BeZnS₂ (space group R3m), -0.8% biaxial strain in the (0001) plane
functional: GGA-PBEsol
volume: 16.4 Å³ per atom

Y₂ZrO₅ (space group Cmcm)
functional: r²SCAN
lowest optical phonon at the zone centre (negative if imaginary): -104.3 cm⁻¹
mean electronic relative permittivity: 4.150
long-wavelength refractive index (mean over directions): 2.037

Hg₂SnSiAs₄ (space group I-4)
functional: HISS
volume: 25.5 Å³ per atom

FrCs₂TaO₄ (space group I-42m)
functional: PET-MAD-S 1.6 (machine-learned potential)
volume: 26.2 Å³ per atom

Li₂Cu (space group I4/mmm)
functional: r²SCAN
volume: 14.5 Å³ per atom

CoB (space group Cmcm)
functional: DFT-LDA
volume: 7.4 Å³ per atom
lab value: CoB (Pnma): volume = 7.86 Å³/atom (diffraction)

CsInTe (space group P3m1)
functional: HSE
calculated band gap: 1.50 eV

SnZr₂S₂Se₄ (space group C2)
functional: HSE06+D3(BJ)
calculated band gap: 0.43 eV